Computed values

compound	space group	system	theory	result	lab value
MgLaYO4	Aem2	on the lattice of MgLaScO4	r²SCAN	average nearest-neighbor distance 2.074 Å; average of the 4 shortest interatomic distances from the Y site 2.287 Å	-
Hf3ZrS7Se	P3m1	-	r2SCAN+D3(BJ)	enthalpy of formation -1.85 eV atom⁻¹	-
TiMoS2Te2	P-6m2	-	rev-vdW-DF2	elastic tensor component C44 12.46 GPa; Voigt-Reuss-Hill Poisson ratio ν_VRH 0.286	-
Fe2InS2	I4/mmm	-	PET-OMat-S (machine-learned potential)	volume per atom 17.9 Å3/atom	-
Sc4Pt3In	R-3m	-	GGA-PBEsol	lowest optical phonon frequency at Γ (imaginary shown as negative) -34.72 cm^-1	-
scandium nickel borocarbide	I4/mmm	-	GGA-PBEsol	enthalpy of formation -0.53 eV atom⁻¹	-
RhSn2	Pnma	+3.6% shear strain between [001] and [100]	LDA	density of states within about 0.4 eV of the Fermi energy 0.484 states/eV per atom	-
molybdenum mononitride	Pnma	-	MACE-MPA-0 (machine-learned potential)	volume per atom 10.0 Å3/atom	MoN (P63mc): volume = 10.01 Å³/atom (diffraction)